Computed values

YNbN2Se in P-6m2, hexagonal / PET-MAD-S 1.6 (machine-learned potential) / atomic volume: 15.7 A^3/atom
In2B2N2SbAs in R3m, rhombohedral, 1/1 superlattice / DFT (PBEsol) / ρ: 6.206 g/cm^3 / average nearest-neighbour interatomic distance: 1.859 angstrom / length of lattice vector a: 3.536 angstrom / cell parameter along the c axis: 35.28 angstrom / average distance from Sb to its 3 nearest neighbors: 2.255 angstrom / average distance from As to its 3 nearest neighbors: 2.175 angstrom
Sc2TaNbO8 in Cmmm, 1 + 1 superlattice / MACE-MPA-0 (machine-learned potential) / atomic volume: 12.2 A^3/atom
GaS, nanosheet / PBE+D3(BJ) / heat of formation: -0.67 eV atom⁻¹
ordered In0.5Al0.5Sb0.25As0.25P0.5 in Pmm2, orthorhombic, 2/2 superlattice / DFT (PBEsol) / atomic volume: 25.4 A^3/atom
In2GaAs2Sb in P3m1, trigonal / PET-MAD-S 1.6 (machine-learned potential) / heat of formation: -0.34 eV atom⁻¹
TiSSe, sheet / PBE+D3(BJ) / heat of formation: -1.17 eV atom⁻¹
TaNbCS in Imm2, orthorhombic / rVV10 (remark: doubtful: it includes the strain energy of another functional's geometry) / heat of formation: -0.67 eV atom⁻¹
ordered In0.5Ga0.5S0.5Se0.5, nanosheet, parallel bilayer, Se-on-S stacking / HSE06+D3(BJ) (remark: doubtful) / ionization potential (IP): 6.74 eV
ordered SnTe0.25Se0.25S1.5 in C2, monoclinic, 1/1 superlattice / GW (G0W0@PBE) / calculated band gap: 2.54 eV
LiAgTa2O6 in R-3, rhombohedral, 2/2 superlattice / DFT (PBE) / hole eff. mass (directional harmonic avg.): 1.639 m_e
BiSbTe3, nanosheet, two monolayers stacked with a 180° twist, tellurium above deeper-lying tellurium / PBE+D3(BJ) / length of lattice vector a: 4.296 angstrom / average nearest-neighbour interatomic distance: 3.055 angstrom / vertical distance between the top and bottom atoms: 17.78 angstrom / center-to-center interlayer distance: 10.28 angstrom
ordered W0.5Mo0.5SSe in P3m1, trigonal / PET-MAD-S 1.6+D3(BJ) (machine-learned potential) / atomic volume: 19.2 A^3/atom
PrSbTe in P4/nmm / DFT (PBE) / magnetization M: 0.63 μB per atom
PtS2, nanosheet, double layer, interlayer rotation 180°, S–S eclipsed across the interface / r2SCAN+D3(BJ)+SOC / calculated min. direct gap: 1.811 eV
PbSe, nanosheet / HSE06 hybrid DFT (remark: doubtful) / electron affinity χ: 4.22 eV
ordered Ta0.5Nb0.5SSe in P3m1, trigonal, 2/2 superlattice / PBE+D3(BJ) / atomic volume: 19.5 A^3/atom
Tl2TeCl6 in Fm-3m, cubic / DFT-LDA / average electron effective mass: 0.42 m_e
MoSSe, nanosheet, bilayer, 180° twist, S above a hollow site / PBE+D3(BJ) / calculated min. direct gap: 1.033 eV
InBiPBr, sheet, two layers, turned 180°, Bi over Br / DFT-LDA (remark: doubtful) / work function: 5.36 eV
Ba2F2IBr in P4mm, 1 + 1 superlattice / MACE-MPA-0 (machine-learned potential) / atomic volume: 28.6 A^3/atom
face-centered cubic Li / DFT-LDA / N(E) within ~0.4 eV of EF: 0.482 states/eV per atom / unscreened plasma energy averaged over polarisation directions: 6.601 eV / product of resistivity and electron mean free path, averaged over directions: 9.363 10⁻¹⁶ Ω m²; vs experiment: Li (Im-3m): plasma energy = 6.4 eV (by fitting optical data)
BaSrZrSnO6 in Pmm2, orthorhombic, 2/2 superlattice / PBE0@PBE / calculated band gap: 4.63 eV
Fe2SbTe in P-6m2, hexagonal / r2SCAN meta-GGA / magnetization M: 0.88 μB per atom
GeBrI, nanosheet, double layer, interlayer rotation 180°, I at the Br top site / rev-vdW-DF2 / length of lattice vector a: 4.124 angstrom / average nearest-neighbour interatomic distance: 2.898 angstrom / vertical distance between the top and bottom atoms: 10.68 angstrom / center-to-center interlayer distance: 7.293 angstrom
NbOS, nanosheet, bilayer, 180° twist, O above a hollow site / r2SCAN meta-GGA / N(E) within ~0.2 eV of EF: 1.190 states/eV per atom
Co2Pt2CuNi in Pmm2, orthorhombic, 1/1 superlattice / EAM (force field) / B0: 196 GPa
ordered Al0.5In0.5B2P2As in P-4m2, tetragonal, 1/1 superlattice / SevenNet-0 (machine-learned potential) / B0: 102 GPa
ZnPbHg2S2Te2 in P3m1, trigonal, 3/3 superlattice / DFT (PBE) / heat of formation: -0.23 eV atom⁻¹
CaZrIr4 in Pmma, orthorhombic, 2/2 superlattice / PET-OMAD-S (machine-learned potential) / isotropic shear modulus μ (Hill approximation): 83.28 GPa / modulus of elasticity (Hill average): 220.0 GPa / isotropic Poisson ratio (VRH): 0.321 / longitudinal sound velocity vl (polycrystalline): 4.638 km/s / transverse acoustic velocity vT in polycrystalline form: 2.383 km/s / elastic Debye temperature θD: 309.1 K
Li2SrTaNbO7 in P4/mmm, tetragonal, 2/2 superlattice / DFT (PBE) / calculated band gap: 1.63 eV
Ag2InSn in P2/m, monoclinic, 1/1 superlattice / PET-OMat-S (machine-learned potential) / isotropic shear modulus μ (Hill approximation): 10.78 GPa / modulus of elasticity (Hill average): 30.23 GPa / isotropic Poisson ratio (VRH): 0.402 / longitudinal sound velocity vl (polycrystalline): 2.804 km/s / transverse acoustic velocity vT in polycrystalline form: 1.135 km/s / elastic Debye temperature θD: 136.0 K